DFT results

compound	symmetry	system	observed	method	theoretical min. direct gap [eV]
BN4Sc3	Pm	-	-	optB86b-vdW	0.944
Ge3HfN8Si2	C2	-	-	DFT-PBEsol	1.850
LuScO3 (lutetium scandate)	R3m	uniaxially strained by +3% along [0001]	-	DFT-PBEsol	3.474
AuLiO	Fddd	uniaxially strained by -1.5% along [100]	-	HSE06@PBE	1.425
AgAlTe2 (silver aluminum telluride)	I-42d	(001) plane strained biaxially by -0.8%	unstrained AgAlTe2 (I-42d): band gap 2.27 eV (300 K, room-temperature measurement quoted from Tell et al.)	DFT-r2SCAN	1.569
N2O3Ti3	Cmc21	biaxially strained by +2.4% in the (001) plane, cell otherwise fixed	-	AM05	1.854
ordered Ge0.25Si0.75	Cmcm	-	-	DFT (LDA)	0.435
O25P6Si5	R-3	biaxially strained by +3.6% in the (0001) plane, cell otherwise fixed	-	DFT-PBE	5.027
alpha-bismuth oxide	-	-	Bi2O3 (β, tetragonal, P-421c): band gap 2.58 eV	DFT-HSE06	3.555
AlGaN3Y	Cm	shear strain of +4.5% between the [001] and [100] directions	-	DFT-PBEsol	2.358
ordered Ga0.25Al0.75N	Pm	shear strain of +2.4% between the [100] and [010] directions	Ga0.25Al0.75N (alloy, wurtzite, P63mc): band gap 5.25 eV (film, 300 K, deep-UV photoluminescence)	DFT-r2SCAN	4.069
Cl4InLi	R-3m	under 6 GPa pressure	-	DFT-PBEsol	2.730